HSE03 run on In2NP (P3m1), (11-20) surface, 3.9 Å film finished: electron affinity = 3.59 eV
DFT (LDA) run on 15R-SiC, B_{C} defect (site 4 of 5), substituted fraction x = 1/20 finished: lattice constant a = 3.064 Å, lattice constant c = 37.77 Å, mean distance from the doped site to its 4 nearest neighbours = 1.933 Å, change in volume per atom = 1.074 %
PET-MAD-S 1.6 (machine-learned potential) run on Si3GeSn2 (I-4m2) finished: energy of formation = 0.14 eV/atom
DFT-r2SCAN run on Al3GaN4 (Pm-3m, #221), neutral N_{i} defect, supercell of 32 atoms finished: calculated widest gap near the Fermi level = 1.626 eV, calculated gap between filled and empty levels = 0.000 eV; vs experiment: Al0.75Ga0.25N (alloy, wurtzite, P63mc): band gap = 5.25 eV (film, 300 K, deep-UV photoluminescence)
DFT-PBEsol run on In2Ga2AlP2As3 (Cm, #8) finished: mean electron mass = 0.05 m_e
DFT-r2SCAN run on Si2SnGe (P31m) finished: elastic constant C44 = 39.88 GPa, Poisson's ratio (Hill average) = 0.218, Vickers hardness (empirical estimate) = 7.646 GPa, longitudinal speed of sound in a polycrystal = 5.735 km/s, transverse speed of sound in a polycrystal = 3.445 km/s, elastic Debye temperature = 392.9 K
DFT (LDA) run on hcp Li (P63/mmc), (0001) surface, 5.1 Å film (remark: doubtful: it includes the strain energy of another functional's geometry) finished: surface energy = 0.54 J/m2
DFT-PBEsol run on LaNi2Si2 (100) (I4/mmm, #139), 8.2 Å slab (remark: doubtful) finished: density of states within about 0.2 eV of the Fermi level = 0.708 states/eV per atom
DFT-PBEsol run on stishovite (SiO2), (100) surface plane, 14.7 Å slab finished: electron affinity = 3.98 eV; vs experiment: SiO2 (amorphous): electron affinity = 0.9 eV (298 K)
DFT (LDA) run on Ti3ZrS8 (P2/m, #10) finished: volume = 18.3 Å³/atom
PBE+SOC run on NiRu (R-3m) finished: density of states within about 0.2 eV of the Fermi level = 1.375 states/eV per atom, mean Fermi velocity = 3.526 10⁵ m/s
DFT-PBEsol run on AuAg3In (R3m), under +1.5% of biaxial strain in the (0001) plane finished: density of states within about 0.4 eV of the Fermi level = 0.316 states/eV per atom
DFT-PBE run on TaPO5 (P4/nmm) finished: density = 5.633 g/cm³, mean distance to the nearest neighbour = 1.620 Å, lattice constant a = 6.514 Å, lattice constant c = 4.056 Å, mean distance from Ta to its nearest neighbour = 1.816 Å
DFT-HSE06 run on Pb2SnSe3 (100) (I4/mmm, #139), 8.6 Å slab finished: calculated band gap = 1.36 eV; vs experiment: Pb2SnSe3 (alloy, Fm-3m): band gap = 0.1 eV (film, doped, 2 K, infrared Landau-level magneto-spectroscopy)
DFT (LDA) run on NbN, (11-20) film, about 9 Å thick, with In for the outermost Nb finished: density of states within about 0.2 eV of the Fermi level = 0.309 states/eV per atom
DFT-PBEsol run on L12 TiPd3 (111) (Pm-3m, #221), 6.7 Å slab finished: surface energy = 1.95 J/m2
DFT-r2SCAN run on InGaS2, isolated sheet finished: hole mass (harmonic mean over directions) = 3.869 m_e
PBE+SOC run on PbSn2SSe2 (P-3m1, #164) (remark: doubtful: the gap is so narrow that the bands may be inverted) finished: hole mass (harmonic mean over directions) = 0.138 m_e
DFT-PBEsol run on Pt2GeSi (110) (P4mm, #99), 4.9 Å slab finished: calculated band gap = 0.00 eV
DFT-PBEsol run on Sr2ZrTiO6 (I4/m), neutral Zr-on-Ti antisite, 40-atom cell finished: mean outward shift of the defect site's first shell of neighbours = 0.085 Å, largest shift of a host atom = 0.156 Å
WC run on InSn (C2/m), (010) surface, 5.1 Å film finished: calculated band gap = 0.00 eV; vs experiment: bulk InSn (phase not stated): band gap = 0 eV (a metal, no gap)
DFT (LDA) run on α-Al2O3 (0001), 8.7 Å slab finished: ionization energy = 7.07 eV
DFT-PBE run on Pt2Si3 (0001) (P63/mmc, #194), 18.1 Å slab finished: surface energy = 1.11 J/m2
TPSS run on MgO, (110)-oriented film, ≈7 Å thick, Mg → Zn substitution at the outermost Mg sites finished: electron affinity = 4.49 eV
DFT-PBEsol run on ScBS3 (I-4m2, #119), Ge_{B} defect, substituted fraction x = 1/5 finished: substitution energy = -1.12 eV
PET-OMAD-S (machine-learned potential) run on CoNiSi4 (C2/m, #12) finished: volume = 12.7 Å³/atom
HSE06@PBE run on Si2COS (Cc, #9), neutral Va_{O} defect, supercell of 30 atoms finished: calculated widest gap near the Fermi level = 2.863 eV, calculated gap between filled and empty levels = 2.863 eV
RPBE+U run on VCrO2Cl2, isolated sheet finished: net moment = 0.83 μB/atom
DFT-PBE run on V6AlSb (Pm-3, #200), neutral vanadium-on-Sb antisite, supercell of 32 atoms finished: mean outward shift of the defect site's first shell of neighbours = -0.098 Å, largest shift of a host atom = 0.098 Å
SevenNet-0 (machine-learned potential) run on MgCd3ZnTe5 (R3m) finished: bulk modulus = 36 GPa
PW91 run on cuprite Cu2O (111), 9.9 Å slab finished: ionization energy = 4.93 eV; vs experiment: ionisation energy = 5.78 eV ((111) face, 90 K, 6 eV laser photoemission)
DFT-PBE run on thortveitite-type Mn2V2O7, neutral Va_{O} defect (2-fold site), supercell of 33 atoms finished: net spin moment of the cell = 32 μB, largest spin moment on one atom = 3.765 μB